DFT results

HSE06 run on SrSbNO₂ (space group Ima2) finished: calculated electronic band gap = 1.03 eV
PBE0 run on RbAgC2 (space group P4/mmm) finished: calculated electronic band gap = 4.37 eV
PBEsol0 run on AlBAs₂ (space group R3m) finished: calculated electronic band gap = 1.62 eV
HSE06 run on chalcopyrite MgSiP₂, sheared by +1.5% between the [100] and [001] axes finished: calculated electronic band gap = 1.98 eV [experiment: unstrained MgSiP2 (I-42d): band gap = 2.2 eV]
PBEsol run on Pb₃Sn₂S₄Se (space group R3m), (0001) biaxial strain, ε = +1.6% finished: calculated electronic band gap = 0.00 eV
rSCAN run on TaNbZnNi (space group P4mm) finished: calculated electronic band gap = 0.00 eV
mBJ run on AgCd₂GaTe₄ (space group I4̄2m), under biaxial strain of +1% in the (001) plane, other dimensions fixed finished: calculated electronic band gap = 1.36 eV
HISS run on YLuV₂O₈ (space group I4̄m2) finished: calculated electronic band gap = 5.39 eV
LDA run on In₂Al₅As₆Sb (space group R3m) finished: calculated electronic band gap = 0.00 eV
HSE06 run on BeZnTe₂ (space group P4̄m2), +0.8% uniaxial deformation along [110] finished: calculated electronic band gap = 2.56 eV
r2SCAN run on thortveitite-type Lu₂Si₂O₇ finished: calculated electronic band gap = 5.28 eV [experiment: optical gap = 7.15 eV (10 K, exciton peak in synchrotron VUV luminescence excitation)]
GW (G₀W₀@HSE06) run on PbBr₃ (space group C2/m) finished: calculated electronic band gap = 3.73 eV